Computed values

BLYP gives Sc2Al [P63/mmc, No. 194] a formation energy of -0.38 eV/atom. LAK predicts that B20 osmium monosilicide has a formation energy of -0.34 eV/atom. Measurements on OsSi (P213) find a formation enthalpy of -0.338 eV/atom (298 K). revPBE+D3 predicts that As2O5 [P212121] has a formation energy of -0.98 eV/atom. Experiment gives it a formation enthalpy of -919.9 kJ/mol (298 K, Kubaschewski thermochemical tables). PBE gives Ga2Sn2S5 [Pna21, No. 33] a formation energy of -0.59 eV/atom. vdW-DF3-opt2 predicts that tenorite (copper monoxide) has a formation energy of -0.72 eV/atom. In experiments on it, the formation enthalpy is -157.3 kJ/mol (monoclinic). vdW-DF-cx predicts that half-Heusler MnNiSb has a formation energy of -0.17 eV/atom. revPBE+D3 predicts that double perovskite lanthanum magnesium titanate has a formation energy of -3.27 eV/atom. MS2 predicts that CsCl-type ScRh has a formation energy of -0.99 eV/atom. In experiments on ScRh (Pm-3m), the formation enthalpy is -189 kJ/mol, or -0.979 eV/atom.